First-principles data

Q: What does r2SCAN+rVV10 give for cubic antiperovskite Ca₃GeO?
A: The theoretical energy gap is 0.19 eV.
As measured, Ca3GeO (Imma) has an optical gap of 0.8 eV (from a Tauc plot for a direct gap, at room temperature, by diffuse reflectance, on a pressed powder).

Q: What does PBE give for GaInNSb (space group P3m1) (remark: doubtful)?
A: The average Fermi velocity is 3.985 10⁵ m/s.

Q: What does PBEsol give for the (11-20) surface of B2NP (space group R3m) (5.8 Å film)?
A: The E_vac − E_CBM is 4.25 eV.

Q: What does vdW-DF give for a (001) film of iridium (Ir) (approx. thickness 10 Å, Co instead of the outermost Ir)?
A: The work function φ is 3.89 eV.

Task: estimate the PBE+D3(BJ) result for the neutral niobium vacancy in MoNbSSe₃ (space group P3m1) (24-atom simulation cell).
Answer: near-Fermi-level density of states (DOS, window half-width ≈ 0.4 eV) 0.251 states/eV per atom

Task: estimate the PBE result for a (11-20) film of In₂PSb (roughly 9 Å in thickness, corresponding to a {110} face of the cubic parent).
Answer: unit-cell parameter a 7.711 angstrom, unit cell dimension b 7.746 angstrom, mean distance to the closest neighbouring atom 2.637 angstrom and vertical height h between the lowest and highest atoms 7.733 angstrom

Task: estimate the MACE-MPA-0 (machine-learned potential) result for the (10-10) surface of MgYAg (space group P-62m) (19.6 Å film).
Answer: surface energy per unit area 0.97 J/m^2

Task: estimate the revPBE result for Zr substituting for Hf in HfTiH4 (space group R-3m) (25% Zr).
Answer: near-Fermi-level density of states (DOS, window half-width ≈ 0.4 eV) 0.393 states/eV per atom

Task: estimate the PBE result for the (100) surface of FeCoNi (space group Imm2) (6.2 Å film).
Answer: theoretical energy gap 0.00 eV

Task: estimate the PBEsol result for pyrite-type ZnSe2 (space group Pa-3).
Answer: volume per atom 20.2 A^3/atom

Task: estimate the PET-MAD-S 1.6 (machine-learned potential) result for Ag₂BaSe₄Ti (space group I222).
Answer: volume per atom 27.2 A^3/atom

Task: estimate the r2SCAN result for the N₂ScY(110) surface (space group P4/mmm) (14.2 Å thick).
Answer: E_vac − E_CBM 2.89 eV

Q: What does HSEsol give for normal spinel dimagnesium titanate?
A: The theoretical largest eigenvalue gap in the neighborhood of the Fermi level is 6.298 eV and the theoretical electronic gap between occupied and empty levels is 6.298 eV.

Task: estimate the LDA result for hexagonal close-packed metallic silver.
Answer: near-Fermi-level density of states (DOS, window half-width ≈ 0.2 eV) 0.290 states/eV per atom

Q: What does r2SCAN give for a (010) film of Ag₂InSn (~10 Å thick, indexed on the ordered crystal's axes)?
A: The work function φ is 4.21 eV.

Task: estimate the PW91 result for CsCl-type AgMg.
Answer: near-Fermi-level density of states (DOS, window half-width ≈ 0.4 eV) 0.289 states/eV per atom